Relaxed structures from a DFT study of interstitial Si in WS2 (P63/mmc)

They can include metastable forms and reference structures, such as a clean host or a free molecule. Learned potentials proposed many of the starting structures, and made any amorphous part.

A periodic cell (S36SiW18, charge +2), relaxed in HSE06:
55
Lattice="9.5115 0 0 4.7557 8.2372 0 0 0 12.4942" pbc="T T T"
Si 14.258 8.228 0.004
S 1.593 0.926 1.606
S 4.758 0.922 1.606
S 7.921 0.926 1.6
S 3.175 3.667 1.607
S 6.339 3.667 1.599
S 9.513 3.679 1.605
S 4.756 6.398 1.599
S 7.936 6.406 1.605
S 11.088 6.405 1.608
W 3.185 1.841 3.158
W 6.324 1.844 3.156
W 9.508 1.843 3.152
W 4.756 4.559 3.162
W 7.918 4.574 3.153
W 11.098 4.573 3.156
W 6.346 7.317 3.152
W 9.506 7.326 3.155
W 12.671 7.318 3.152
S 1.59 0.922 4.692
S 4.759 0.922 4.711
S 7.925 0.922 4.693
S 3.177 3.665 4.715
S 6.338 3.662 4.712
S 9.511 3.667 4.703
S 4.757 6.409 4.695
S 7.925 6.41 4.703
S 11.099 6.412 4.704
S 3.169 1.827 7.783
S 6.342 1.828 7.784
S 9.509 1.827 7.792
S 4.756 4.572 7.786
S 7.93 4.575 7.775
S 11.089 4.572 7.773
S 6.341 7.314 7.794
S 9.508 7.316 7.776
S 12.678 7.314 7.798
W 1.596 0.919 9.334
W 4.761 0.912 9.332
W 7.921 0.92 9.336
W 3.17 3.665 9.332
W 6.349 3.663 9.334
W 9.511 3.676 9.326
W 4.76 6.395 9.338
W 7.942 6.394 9.331
W 11.081 6.395 9.33
S 3.178 1.833 10.878
S 6.331 1.833 10.883
S 9.513 1.836 10.887
S 4.755 4.557 10.883
S 7.928 4.571 10.887
S 11.091 4.569 10.881
S 6.349 7.316 10.885
S 9.509 7.316 10.881
S 12.672 7.314 10.881

A periodic cell (S36SiW18, charge +1, net moment 1 μB), relaxed in HSE06:
55
Lattice="9.5115 0 0 4.7557 8.2372 0 0 0 12.4942" pbc="T T T"
Si 14.263 8.234 -0.001
S 1.586 0.921 1.622
S 4.764 0.929 1.624
S 7.933 0.909 1.613
S 3.184 3.668 1.623
S 6.335 3.663 1.62
S 9.51 3.675 1.62
S 4.751 6.421 1.612
S 7.934 6.406 1.619
S 11.088 6.405 1.625
W 3.187 1.844 3.181
W 6.33 1.846 3.189
W 9.507 1.839 3.17
W 4.76 4.563 3.192
W 7.914 4.573 3.167
W 11.096 4.568 3.168
W 6.344 7.319 3.168
W 9.503 7.327 3.169
W 12.671 7.318 3.174
S 1.591 0.923 4.71
S 4.76 0.916 4.732
S 7.928 0.92 4.716
S 3.172 3.668 4.733
S 6.339 3.663 4.733
S 9.51 3.67 4.717
S 4.758 6.413 4.717
S 7.928 6.408 4.716
S 11.087 6.404 4.719
S 3.18 1.833 7.769
S 6.338 1.83 7.771
S 9.509 1.824 7.77
S 4.757 4.567 7.77
S 7.928 4.573 7.755
S 11.094 4.569 7.755
S 6.338 7.317 7.771
S 9.507 7.321 7.755
S 12.676 7.314 7.778
W 1.596 0.919 9.314
W 4.764 0.909 9.319
W 7.923 0.919 9.319
W 3.17 3.669 9.319
W 6.352 3.665 9.321
W 9.507 3.674 9.295
W 4.76 6.398 9.318
W 7.937 6.391 9.299
W 11.08 6.393 9.307
S 3.179 1.833 10.862
S 6.332 1.831 10.868
S 9.516 1.818 10.875
S 4.756 4.562 10.867
S 7.932 4.574 10.868
S 11.083 4.569 10.864
S 6.335 7.327 10.874
S 9.502 7.308 10.864
S 12.682 7.318 10.865

A periodic cell (S36SiW18), relaxed in HSE06 with forces of up to 0.10 eV/Å left:
55
Lattice="9.5115 0 0 4.7557 8.2372 0 0 0 12.4942" pbc="T T T"
Si 4.75 8.228 -0.001
S 1.575 0.917 1.635
S 4.771 0.939 1.645
S 7.957 0.896 1.611
S 3.191 3.669 1.643
S 6.327 3.658 1.642
S 9.508 3.673 1.643
S 4.75 6.445 1.614
S 7.933 6.406 1.638
S 11.082 6.401 1.646
W 3.188 1.847 3.205
W 6.338 1.848 3.22
W 9.509 1.832 3.189
W 4.762 4.566 3.221
W 7.906 4.57 3.186
W 11.098 4.561 3.188
W 6.341 7.324 3.185
W 9.498 7.333 3.187
W 12.671 7.318 3.187
S 1.592 0.922 4.734
S 7.933 0.914 4.737
S 9.506 3.672 4.737
S 4.757 6.418 4.736
S 7.927 6.408 4.732
S 11.078 6.4 4.735
S 4.762 0.916 4.756
S 3.173 3.669 4.756
S 6.335 3.661 4.756
S 7.931 4.575 7.731
S 11.092 4.568 7.731
S 9.505 7.322 7.73
S 3.188 1.838 7.753
S 6.34 1.83 7.755
S 9.509 1.817 7.75
S 4.759 4.567 7.752
S 6.332 7.322 7.751
S 12.677 7.315 7.757
W 1.594 0.919 9.3
W 4.769 0.904 9.3
W 7.926 0.915 9.304
W 3.168 3.678 9.3
W 6.359 3.667 9.301
W 9.505 3.67 9.267
W 4.759 6.404 9.302
W 7.93 6.391 9.268
W 11.078 6.39 9.281
S 3.184 1.837 10.84
S 6.333 1.833 10.849
S 4.758 4.563 10.845
S 7.939 4.579 10.845
S 11.074 4.569 10.844
S 9.498 7.298 10.843
S 9.518 1.795 10.871
S 6.317 7.34 10.873
S 12.692 7.323 10.856

A periodic cell (S36SiW18, charge -1, net moment 1 μB), relaxed in HSE06:
55
Lattice="9.5115 0 0 4.7557 8.2372 0 0 0 12.4942" pbc="T T T"
S 1.603 0.902 1.401
S 4.765 0.897 1.431
S 7.914 0.899 1.417
S 3.178 3.661 1.435
S 6.321 3.65 1.431
S 9.516 3.668 1.407
S 4.739 6.384 1.43
S 7.945 6.405 1.409
S 11.092 6.405 1.438
W 9.507 1.815 2.932
W 7.91 4.582 2.94
W 6.347 7.285 2.935
W 3.182 1.82 2.957
W 6.334 1.815 2.971
W 4.748 4.563 2.989
W 11.097 4.572 2.967
W 9.507 7.31 2.986
W 12.673 7.309 2.974
S 1.621 0.855 4.426
S 9.483 3.696 4.444
S 4.758 0.912 4.53
S 7.926 0.907 4.489
S 3.164 3.646 4.532
S 6.35 3.655 4.523
S 4.765 6.406 4.523
S 7.917 6.392 4.515
S 11.1 6.398 4.534
S 9.88 1.994 6.339
S 3.14 1.808 8.037
S 6.343 1.802 8.022
S 4.742 4.571 8.005
S 7.942 4.563 8.039
S 11.059 4.562 8.04
S 6.332 7.349 8.034
S 9.49 7.31 8.027
S 12.659 7.339 8.022
Si 9.436 1.83 8.221
W 4.745 0.923 9.57
W 3.163 3.658 9.559
W 6.334 3.65 9.553
W 4.742 6.414 9.553
W 7.898 6.398 9.574
W 11.099 6.398 9.571
W 1.647 0.887 9.658
W 7.834 0.862 9.658
W 9.516 3.751 9.673
S 9.491 1.824 11.129
S 3.204 1.855 11.146
S 6.278 1.858 11.141
S 4.75 4.574 11.079
S 7.854 4.593 11.139
S 6.318 7.268 11.136
S 9.495 7.313 11.096
S 12.675 7.253 11.143
S 11.146 4.597 11.15

A periodic cell (S36SiW18, charge -2), relaxed in HSE06 with forces of up to 0.11 eV/Å left:
55
Lattice="9.5115 0 0 4.7557 8.2372 0 0 0 12.4942" pbc="T T T"
S 1.598 0.902 1.395
S 4.753 0.893 1.411
S 7.912 0.899 1.396
S 3.182 3.662 1.423
S 6.33 3.659 1.422
S 9.513 3.666 1.396
S 4.754 6.387 1.422
S 7.936 6.402 1.411
S 11.083 6.402 1.413
W 3.177 1.817 2.943
W 6.324 1.813 2.943
W 9.506 1.816 2.925
W 7.923 4.576 2.942
W 11.093 4.574 2.946
W 6.348 7.301 2.941
W 12.667 7.301 2.944
W 4.753 4.565 2.974
W 9.504 7.309 2.971
S 1.62 0.884 4.44
S 7.893 0.887 4.444
S 9.51 3.691 4.445
S 4.755 0.91 4.515
S 3.164 3.648 4.515
S 6.352 3.644 4.511
S 4.755 6.41 4.511
S 7.92 6.394 4.513
S 11.098 6.396 4.515
S 9.528 1.829 6.328
S 3.13 1.808 8.045
S 6.377 1.804 8.042
S 4.756 4.58 8.01
S 7.958 4.558 8.048
S 11.058 4.556 8.046
S 9.501 7.316 8.035
S 6.338 7.365 8.048
S 12.678 7.369 8.042
Si 9.518 1.838 8.258
W 4.758 0.934 9.574
W 3.179 3.667 9.561
W 6.342 3.659 9.563
W 4.754 6.416 9.565
W 7.905 6.399 9.581
W 11.115 6.404 9.575
W 1.665 0.875 9.698
W 7.861 0.88 9.692
W 9.512 3.76 9.695
S 4.756 4.578 11.087
S 9.508 7.319 11.095
S 9.512 1.836 11.158
S 3.231 1.875 11.152
S 6.283 1.867 11.153
S 7.853 4.601 11.151
S 11.167 4.605 11.15
S 6.327 7.252 11.154
S 12.685 7.257 11.153

A periodic cell (S36SiW18, net moment 2 μB), relaxed in HSE06:
55
Lattice="9.5115 0 0 4.7557 8.2372 0 0 0 12.4942" pbc="T T T"
Si 14.262 8.233 -0.001
S 1.59 0.924 1.644
S 4.755 0.931 1.646
S 7.948 0.904 1.623
S 3.179 3.661 1.647
S 6.331 3.658 1.641
S 9.51 3.669 1.646
S 4.752 6.438 1.621
S 7.928 6.407 1.643
S 11.088 6.406 1.646
W 3.178 1.841 3.222
W 6.337 1.836 3.207
W 9.519 1.834 3.203
W 4.756 4.57 3.208
W 7.911 4.569 3.186
W 11.097 4.566 3.191
W 6.346 7.33 3.198
W 9.5 7.33 3.19
W 12.674 7.322 3.193
S 7.932 0.919 4.741
S 6.332 3.658 4.745
S 9.508 3.672 4.74
S 4.758 6.415 4.738
S 7.93 6.404 4.738
S 11.085 6.405 4.737
S 1.59 0.92 4.756
S 4.763 0.916 4.754
S 3.173 3.675 4.756
S 6.337 1.833 7.749
S 9.508 1.822 7.749
S 4.758 4.566 7.748
S 7.935 4.578 7.742
S 11.094 4.563 7.731
S 6.335 7.318 7.746
S 9.503 7.321 7.733
S 12.677 7.318 7.733
S 3.182 1.833 7.751
W 1.592 0.915 9.294
W 4.767 0.907 9.297
W 7.921 0.907 9.29
W 3.17 3.672 9.297
W 6.355 3.668 9.301
W 9.511 3.667 9.279
W 4.748 6.404 9.285
W 7.93 6.401 9.281
W 11.089 6.397 9.266
S 3.179 1.831 10.841
S 6.338 1.831 10.844
S 4.756 4.568 10.842
S 7.936 4.579 10.847
S 11.087 4.576 10.841
S 9.512 7.306 10.841
S 12.678 7.314 10.845
S 9.515 1.801 10.865
S 6.321 7.333 10.863

A periodic cell (S36SiW18, charge +2), relaxed in DD-RSH-CAM:
55
Lattice="9.5115 0 0 4.7557 8.2372 0 0 0 12.4942" pbc="T T T"
Si 14.26 8.231 0.002
S 1.595 0.926 1.604
S 4.758 0.922 1.601
S 7.921 0.924 1.599
S 3.175 3.668 1.602
S 6.34 3.667 1.595
S 9.512 3.679 1.6
S 4.756 6.402 1.597
S 7.936 6.406 1.601
S 11.089 6.406 1.603
W 3.185 1.842 3.157
W 6.324 1.843 3.155
W 9.509 1.842 3.152
W 4.756 4.561 3.16
W 7.918 4.574 3.152
W 11.096 4.574 3.153
W 6.347 7.318 3.152
W 9.507 7.325 3.153
W 12.67 7.318 3.154
S 1.591 0.923 4.694
S 4.76 0.922 4.711
S 7.925 0.923 4.695
S 3.177 3.666 4.714
S 6.337 3.662 4.712
S 9.511 3.667 4.703
S 4.758 6.41 4.697
S 7.927 6.41 4.705
S 11.098 6.411 4.705
S 3.17 1.827 7.782
S 6.34 1.827 7.783
S 9.509 1.828 7.79
S 4.755 4.571 7.784
S 7.929 4.574 7.776
S 11.09 4.572 7.774
S 6.341 7.314 7.792
S 9.507 7.315 7.777
S 12.676 7.314 7.795
W 1.597 0.919 9.333
W 4.76 0.912 9.334
W 7.921 0.921 9.335
W 3.171 3.664 9.335
W 6.349 3.663 9.336
W 9.511 3.676 9.328
W 4.759 6.395 9.336
W 7.942 6.394 9.333
W 11.081 6.395 9.331
S 3.177 1.831 10.884
S 6.331 1.831 10.887
S 9.512 1.834 10.889
S 4.755 4.559 10.888
S 7.927 4.57 10.892
S 11.091 4.569 10.886
S 6.347 7.315 10.887
S 9.508 7.316 10.886
S 12.672 7.313 10.883

A periodic cell (S36SiW18, charge +1, net moment 1 μB), relaxed in DD-RSH-CAM:
55
Lattice="9.5115 0 0 4.7557 8.2372 0 0 0 12.4942" pbc="T T T"
S 1.587 0.921 1.621
S 4.765 0.929 1.62
S 7.934 0.909 1.61
S 3.184 3.669 1.619
S 6.335 3.664 1.615
S 9.511 3.675 1.615
S 4.75 6.423 1.609
S 7.934 6.407 1.615
S 11.089 6.406 1.619
W 3.186 1.843 3.176
W 6.331 1.846 3.187
W 9.506 1.839 3.168
W 4.76 4.564 3.19
W 7.916 4.574 3.165
W 11.095 4.57 3.166
W 6.343 7.318 3.167
W 9.504 7.326 3.166
W 12.67 7.318 3.173
S 1.591 0.923 4.71
S 4.759 0.917 4.73
S 7.929 0.921 4.718
S 3.172 3.668 4.73
S 6.339 3.664 4.732
S 9.511 3.67 4.717
S 4.758 6.413 4.719
S 7.929 6.408 4.717
S 11.087 6.404 4.719
S 3.179 1.833 7.768
S 6.337 1.829 7.771
S 9.508 1.824 7.768
S 4.756 4.567 7.771
S 7.927 4.573 7.755
S 11.094 4.57 7.757
S 6.338 7.316 7.769
S 9.508 7.32 7.758
S 12.675 7.314 7.778
W 1.596 0.919 9.315
W 4.763 0.911 9.321
W 7.923 0.92 9.32
W 3.171 3.668 9.322
W 6.35 3.664 9.323
W 9.507 3.673 9.298
W 4.761 6.398 9.319
W 7.936 6.391 9.301
W 11.08 6.394 9.311
S 3.178 1.831 10.869
S 6.333 1.831 10.873
S 9.517 1.816 10.878
S 4.755 4.562 10.873
S 7.931 4.573 10.872
S 11.082 4.568 10.869
S 6.334 7.328 10.877
S 9.502 7.308 10.868
S 12.681 7.317 10.867
Si 14.263 8.235 12.493

A periodic cell (S36SiW18), relaxed in DD-RSH-CAM:
55
Lattice="9.5115 0 0 4.7557 8.2372 0 0 0 12.4942" pbc="T T T"
Si 14.262 8.232 -0.001
S 1.577 0.916 1.63
S 4.771 0.939 1.635
S 7.957 0.895 1.606
S 3.192 3.67 1.634
S 6.328 3.659 1.632
S 9.509 3.673 1.633
S 4.75 6.448 1.608
S 7.934 6.407 1.629
S 11.083 6.402 1.635
W 3.188 1.847 3.198
W 6.339 1.847 3.213
W 9.508 1.833 3.183
W 4.763 4.567 3.215
W 7.908 4.57 3.179
W 11.096 4.562 3.18
W 6.341 7.322 3.18
W 9.499 7.332 3.18
W 12.671 7.317 3.183
S 1.592 0.922 4.73
S 4.762 0.916 4.749
S 7.933 0.915 4.735
S 3.172 3.67 4.748
S 9.507 3.672 4.731
S 4.757 6.419 4.735
S 7.929 6.407 4.728
S 11.079 6.4 4.731
S 6.335 3.661 4.75
S 7.931 4.575 7.737
S 11.094 4.567 7.739
S 9.505 7.322 7.738
S 3.188 1.838 7.757
S 6.337 1.83 7.76
S 9.509 1.818 7.752
S 4.759 4.566 7.757
S 6.333 7.322 7.752
S 12.675 7.315 7.759
W 1.595 0.92 9.304
W 4.768 0.905 9.308
W 7.926 0.916 9.308
W 3.17 3.675 9.308
W 6.357 3.667 9.309
W 9.504 3.669 9.273
W 4.759 6.404 9.305
W 7.929 6.39 9.274
W 11.078 6.391 9.289
S 3.183 1.835 10.852
S 6.333 1.831 10.858
S 9.518 1.792 10.877
S 4.758 4.564 10.856
S 7.938 4.578 10.855
S 11.075 4.568 10.854
S 6.314 7.341 10.879
S 9.496 7.299 10.853
S 12.692 7.323 10.86

A periodic cell (S36SiW18, charge -1, net moment 1 μB), relaxed in DD-RSH-CAM with forces of up to 0.13 eV/Å left:
55
Lattice="9.5115 0 0 4.7557 8.2372 0 0 0 12.4942" pbc="T T T"
S 1.604 0.902 1.4
S 4.765 0.897 1.431
S 7.914 0.899 1.416
S 3.179 3.662 1.435
S 6.321 3.651 1.431
S 9.517 3.669 1.406
S 4.739 6.384 1.43
S 7.945 6.405 1.409
S 11.092 6.405 1.437
W 9.507 1.815 2.933
W 7.91 4.582 2.942
W 6.348 7.285 2.937
W 3.183 1.82 2.958
W 6.334 1.815 2.973
W 4.748 4.563 2.991
W 11.098 4.572 2.969
W 9.507 7.31 2.989
W 12.673 7.309 2.976
S 1.622 0.856 4.428
S 9.484 3.697 4.447
S 4.758 0.912 4.535
S 7.926 0.908 4.493
S 3.165 3.647 4.537
S 6.351 3.656 4.528
S 4.765 6.406 4.527
S 7.917 6.392 4.52
S 11.101 6.399 4.538
S 9.879 1.993 6.335
S 3.138 1.807 8.033
S 6.343 1.801 8.018
S 4.742 4.57 8.001
S 7.943 4.562 8.036
S 11.058 4.561 8.036
S 6.332 7.35 8.03
S 9.489 7.31 8.023
S 12.659 7.339 8.018
Si 9.435 1.83 8.219
W 4.745 0.923 9.568
W 6.334 3.65 9.551
W 3.163 3.658 9.557
W 4.742 6.414 9.55
W 7.898 6.398 9.572
W 11.099 6.397 9.569
W 1.648 0.887 9.659
W 7.834 0.861 9.658
W 9.516 3.752 9.674
S 9.491 1.824 11.13
S 3.205 1.855 11.147
S 6.277 1.858 11.142
S 4.75 4.574 11.078
S 7.853 4.593 11.14
S 6.317 7.266 11.138
S 9.495 7.313 11.096
S 12.675 7.252 11.144
S 11.147 4.597 11.152

A periodic cell (S36SiW18, charge -2), relaxed in DD-RSH-CAM with forces of up to 0.16 eV/Å left:
55
Lattice="9.5115 0 0 4.7557 8.2372 0 0 0 12.4942" pbc="T T T"
S 1.599 0.902 1.394
S 4.754 0.893 1.41
S 7.912 0.899 1.395
S 3.183 3.663 1.423
S 6.33 3.66 1.422
S 9.514 3.666 1.395
S 4.755 6.387 1.421
S 7.936 6.402 1.411
S 11.083 6.402 1.413
W 3.178 1.817 2.945
W 6.324 1.813 2.945
W 9.506 1.816 2.926
W 7.923 4.577 2.944
W 11.093 4.574 2.948
W 6.349 7.301 2.943
W 12.667 7.301 2.946
W 4.754 4.565 2.976
W 9.504 7.309 2.974
S 1.621 0.884 4.443
S 7.894 0.888 4.447
S 9.51 3.691 4.449
S 4.755 0.91 4.52
S 3.164 3.648 4.519
S 6.352 3.645 4.516
S 4.755 6.41 4.515
S 7.921 6.394 4.518
S 11.098 6.397 4.52
S 9.528 1.828 6.324
S 3.128 1.807 8.041
S 6.377 1.803 8.038
S 4.756 4.58 8.005
S 7.958 4.557 8.043
S 11.057 4.555 8.042
S 9.501 7.316 8.03
S 6.337 7.365 8.044
S 12.678 7.369 8.038
Si 9.517 1.838 8.257
W 4.758 0.934 9.572
W 3.179 3.667 9.558
W 6.342 3.659 9.56
W 4.754 6.416 9.562
W 7.904 6.399 9.58
W 11.116 6.404 9.573
W 1.666 0.874 9.698
W 7.859 0.879 9.692
W 9.512 3.761 9.695
S 4.756 4.578 11.087
S 9.508 7.319 11.095
S 9.511 1.835 11.157
S 3.232 1.876 11.153
S 6.282 1.867 11.153
S 7.851 4.601 11.152
S 11.168 4.605 11.15
S 6.326 7.25 11.154
S 12.685 7.256 11.154

A periodic cell (S36SiW18, net moment 2 μB), relaxed in DD-RSH-CAM:
55
Lattice="9.5115 0 0 4.7557 8.2372 0 0 0 12.4942" pbc="T T T"
S 1.593 0.925 1.64
S 4.755 0.932 1.64
S 7.948 0.905 1.62
S 3.179 3.661 1.64
S 6.332 3.659 1.632
S 9.511 3.668 1.637
S 4.752 6.439 1.618
S 7.928 6.408 1.634
S 11.088 6.406 1.637
W 3.179 1.842 3.22
W 6.337 1.838 3.203
W 9.519 1.834 3.197
W 4.757 4.569 3.204
W 7.913 4.57 3.179
W 11.095 4.567 3.185
W 6.347 7.331 3.193
W 9.5 7.328 3.184
W 12.673 7.321 3.189
S 7.932 0.919 4.739
S 6.333 3.66 4.742
S 9.508 3.672 4.736
S 4.759 6.415 4.736
S 7.93 6.404 4.734
S 11.085 6.405 4.734
S 1.59 0.92 4.753
S 4.765 0.914 4.751
S 3.172 3.677 4.753
S 7.933 4.577 7.745
S 11.095 4.56 7.735
S 6.335 7.319 7.749
S 9.502 7.323 7.737
S 12.677 7.317 7.735
S 3.182 1.833 7.754
S 6.337 1.833 7.753
S 9.508 1.822 7.752
S 4.758 4.566 7.752
W 1.594 0.916 9.299
W 4.766 0.909 9.303
W 7.921 0.907 9.295
W 3.171 3.67 9.303
W 6.354 3.667 9.308
W 9.51 3.667 9.284
W 4.748 6.404 9.291
W 7.93 6.399 9.284
W 11.088 6.396 9.267
S 11.087 4.577 10.848
S 9.512 7.305 10.847
S 12.675 7.312 10.849
S 3.179 1.831 10.851
S 6.338 1.829 10.854
S 9.515 1.8 10.868
S 4.755 4.569 10.851
S 7.935 4.578 10.855
S 6.321 7.332 10.867
Si 14.263 8.234 12.493

A periodic cell (S36SiW18, charge -1, atomic moments summing to 0.8 μB), relaxed in r2SCAN+rVV10:
55
Lattice="9.5115 0 0 4.7557 8.2372 0 0 0 12.4942" pbc="T T T"
S 4.435 6.169 0.09
S 9.524 3.671 1.737
S 1.608 0.902 1.753
S 4.775 0.932 1.758
S 7.931 0.896 1.77
S 3.204 3.677 1.77
S 6.325 3.684 1.765
S 7.922 6.435 1.752
S 11.126 6.435 1.773
Si 4.794 6.471 1.975
W 3.169 1.843 3.315
W 6.366 1.848 3.317
W 9.526 1.829 3.298
W 7.932 4.591 3.297
W 11.105 4.582 3.303
W 9.519 7.317 3.314
W 4.752 4.502 3.404
W 6.436 7.374 3.402
W 12.605 7.361 3.418
S 9.517 3.665 4.834
S 4.771 0.927 4.852
S 1.593 0.983 4.897
S 7.948 0.985 4.896
S 3.132 3.647 4.903
S 6.402 3.654 4.893
S 4.772 6.421 4.887
S 7.988 6.38 4.9
S 11.054 6.377 4.907
S 4.759 4.552 7.644
S 3.181 1.814 7.675
S 6.332 1.813 7.653
S 9.53 1.841 7.675
S 7.955 4.577 7.675
S 11.092 4.569 7.68
S 6.362 7.324 7.66
S 9.515 7.325 7.682
S 12.671 7.321 7.651
W 1.601 0.916 9.226
W 4.765 0.915 9.244
W 7.927 0.935 9.195
W 3.171 3.646 9.212
W 6.369 3.637 9.191
W 9.525 3.661 9.246
W 4.769 6.405 9.182
W 7.941 6.408 9.23
W 11.096 6.404 9.222
S 4.789 4.512 10.685
S 12.663 7.364 10.705
S 3.171 1.826 10.8
S 6.357 1.829 10.785
S 9.512 1.817 10.793
S 7.923 4.567 10.793
S 11.113 4.574 10.803
S 6.349 7.318 10.751
S 9.516 7.314 10.803
